Cs2PdI2Br4 [I4/mmm], (101) surface, ending in I over I, from the bulk band edges | DFT-HSE06 | ionisation energy: 6.43 eV
low-temperature orthorhombic NiLa2O4, (001) face, terminated by half a plane of O, with O beneath, from the bulk band edges | r²SCAN+U | ionisation energy: 4.98 eV
KNa2BN2 [I4/mmm], (100) surface, ending in KNa2BN2 over KNa2BN2, from the bulk band edges | DFT-HSE06 | ionisation energy: 2.80 eV
SnPb3Te4 [Pm-3m, cubic], (210) face, terminated by half a plane of Pb2Te2, with PbSnTe2 beneath, from the bulk band edges | r²SCAN+rVV10 | ionisation energy: 4.08 eV
strontium hexafluorozirconate [Cmme, orthorhombic], (111) face, terminated by F (out of SrF), with F, F, Sr (out of SrF) and ZrF beneath, from the bulk band edges | DFT-r2SCAN | ionisation energy: 9.58 eV
Zr3Y4O12 [P-1, triclinic], (01-1) face, O-terminated, with O, O, O and O beneath, from the bulk band edges | DFT-r2SCAN | ionisation energy: 6.47 eV
bismuthinite (Bi2S3) [Pnma], (100) surface, ending in S over Bi, from the bulk band edges | r²SCAN+rVV10 | ionisation energy: 5.78 eV
ZnHgTe2 [I-42d, tetragonal], (102) face, Te-terminated, with Hg2Zn2Te2 beneath, from the bulk band edges | r²SCAN+rVV10 | ionisation energy: 5.21 eV
HgCuAgSiSe4 [I-4, tetragonal], (001) face, terminated by Ag (out of AgCu), with 2 Se beneath, from the bulk band edges | DFT-r2SCAN | ionisation energy: 4.84 eV
AgHfO5P [C2/c, monoclinic], (11-1) face, Ag-terminated, with 2 O beneath, from the bulk band edges | DFT-HSE06 | ionisation energy: 7.86 eV
alpha-GeSe [Pnma], (001) surface, ending in Ge over Se, from the bulk band edges | DFT-HSE06 | ionisation energy: 4.85 eV; vs observed: GeSe (orthorhombic (GeS-type, Pnma)): ionisation energy 5.47 eV (photoemission)
Zr2Ba3Se7 [I4/mmm, tetragonal], (101) face, terminated by half a plane of Ba, with Se beneath, from the bulk band edges | DFT-HSE06 | ionisation energy: 4.57 eV